r2SCAN+D3(BJ) predicts that H6O2ICl (R3m) has a volume of 14 Å³/atom. PBEsol gives Hg2SnSiP4 (I-4, tetragonal) an elastic constant C13 of 59.89 GPa, an elastic constant C33 of 101.5 GPa, an elastic constant C44 of 47.90 GPa, a Poisson's ratio (Hill average) of 0.294, a longitudinal speed of sound in a polycrystal of 4.474 km/s and a transverse speed of sound in a polycrystal of 2.418 km/s. r2SCAN+D4 predicts that KO2Cl (Cmcm) has a lowest optical phonon at the zone centre (negative if imaginary) of -30.85 cm⁻¹, a mean electronic relative permittivity of 2.529 and a long-wavelength refractive index (mean over directions) of 1.590. DSH predicts that Fr3TeSe (P-6) has a calculated band gap of 3.2 eV. DD-RSH-CAM predicts that MgSiO3 (R32, rhombohedral) (pressurized to 8 GPa) has a calculated smallest direct gap of 9.886 eV. In experiments on MgSiO3 (enstatite, Pbca) at ambient pressure, the band gap is 8.8 eV (300 K, normal-incidence specular reflectance). rVV10 predicts that InSbS3 (C2/m, monoclinic) (remark: doubtful) has a hole mass (harmonic mean over directions) of 0.832 m_e. HSE06 gives FrPbF3 (Pm-3m) a calculated band gap of 3.9 eV. r²SCAN predicts that CdNbAu2 (P4/mmm, tetragonal) has a density of states within about 0.2 eV of the Fermi level of 0.602 states/eV per atom and a mean Fermi velocity of 6.142 10⁵ m/s. r²SCAN gives AcAg2BS4 (I222, orthorhombic) a lattice constant a of 6.584 Å, a lattice constant b of 6.594 Å, a lattice constant c of 7.432 Å, a density of 5.989 g/cm³, a mean distance to the nearest neighbour of 2.232 Å and a mean distance from S to its nearest neighbour of 1.937 Å. PET-MAD-S 1.6 (machine-learned potential) gives Cd2GeTe4 (I-4, tetragonal) an elastic constant C44 of 18.51 GPa, a Poisson's ratio (Hill average) of 0.278, a longitudinal speed of sound in a polycrystal of 2.891 km/s, a transverse speed of sound in a polycrystal of 1.603 km/s and an elastic Debye temperature of 164.9 K. SOGGA predicts that Ca4Sn6AlZn (P1, triclinic) has a density of states within about 0.4 eV of the Fermi level of 0.475 states/eV per atom. LDA predicts that In3P2As (Pmn2_1, orthorhombic) has a formation energy of -0.2 eV/atom. SevenNet-l3i5 (machine-learned potential) gives Ba2AgAuO4 (C2/m, monoclinic) a formation energy of -1.5 eV/atom. HSE06 gives Sc3Ag2Zn (P4/mmm, tetragonal) (lattice fixed to that of Sc3Cu2Zn) a calculated band gap of 0.0 eV. r²SCAN predicts that Ti4PN2S (P-6m2) has a formation energy of -1.7 eV/atom. r²SCAN gives RhIn2 (Cmc2_1, orthorhombic) a formation energy of -0.4 eV/atom. HISS gives BeHg3S4 (I-42m, tetragonal) (ε_biax = +1% in the (001) plane) a lowest optical phonon at the zone centre (negative if imaginary) of 38.01 cm⁻¹. HSE06 gives Mg3TiAg4 (P4/mmm, tetragonal) a volume of 18 Å³/atom. r²SCAN gives Be3HgS4 (P-43m, cubic) a mean lattice thermal conductivity at 300 K of 10.25 W/(m K) and a mean lattice thermal conductivity at 300 K with a single isotope of each element of 10.40 W/(m K). WC gives LaPtSb (P6_3mc, hexagonal) a density of states within about 0.2 eV of the Fermi level of 0.337 states/eV per atom. r²SCAN predicts that MgZnGe (F-43m, cubic) (remark: doubtful: two programs disagree under PBEsol) has an electron-phonon coupling constant λ of 0.245. r²SCAN predicts that Ag2ZnSiO4 (I-42m, tetragonal) has a volume of 13 Å³/atom. As measured, Ag2ZnSiO4 (Pc) has a volume of 12.98 Å³/atom (diffraction). MS-PBEl predicts that Ca2AgMg (Amm2, orthorhombic) has a density of states within about 0.2 eV of the Fermi level of 0.704 states/eV per atom and a mean Fermi velocity of 5.387 10⁵ m/s. PET-MAD-S 1.6 (machine-learned potential) gives Na2LiInBrCl5 (P1, triclinic) a volume of 26 Å³/atom.